Crystal; Space group; System; Method; Remark; Result; measured
SnGe2Si3N8; C2; +2% biaxial strain in the (001) plane; DFT (PBEsol); -; "unit-cell parameter a 9.670 Å; unit cell dimension b 6.936 Å; c-axis length 6.678 Å; crystal density 4.831 g/cc; average nearest-neighbour interatomic distance 1.785 Å; minimum distance from Sn to its nearest neighbors 1.998 Å"; -
3R-niobium disulfide; -; -; r2SCAN meta-GGA; doubtful: it includes the strain energy of another functional's geometry; formation energy per atom -1.21 eV/atom; NbS2 (phase not stated): formation enthalpy -356 kJ/mol (298.15 K)
ordered Sn0.5Ge0.5S; P4/mmm; -; MACE-MPA-0 (machine-learned potential); -; "elastic stiffness coefficient c44 14.22 GPa; Voigt-Reuss-Hill Poisson ratio ν_VRH 0.327; isotropic aggregate V_P 4.662 km/s; v_t (polycrystal) 2.364 km/s; Debye temperature from elastic constants 278.5 K"; -
B1 zirconium nitride; -; -; DFT (PBE); without LO-TO splitting; highest phonon wavenumber at q = 0 (without LO–TO splitting) 477 1/cm; -
cubic Laves phase yttrium dialuminide; -; +1.5% equibiaxial strain in (001); PET-OMAD-S (machine-learned potential); -; "total energy per atom referenced to zero strain 4.634 meV per atom; average in-plane normal stress (+ tensile, − compressive) 2.474 GPa"; -
β-mercury sulfide; F-43m; -; r2SCAN meta-GGA; -; average volume per atom 26.2 Å^3/atom; volume 25.05 Å³/atom (diffraction)
ordered HfSe1.5Te0.5; P-3m1; -; DFT (PBE); -; electronic DOS in a window of about ±0.4 eV centered on the Fermi energy 0.157 states/eV per atom; -
TiBr2; -; sheet, +2.4% uniaxial strain along a shortest lattice vector; r2SCAN+rVV10; -; calculated direct gap E_g,dir 0.362 eV; -